According to PBE, L12 Pt3Sn (Pm-3m) has a mean atomic volume of 16.7 A^3/atom. Experiment gives it a volume of 16.00 Å³/atom (diffraction).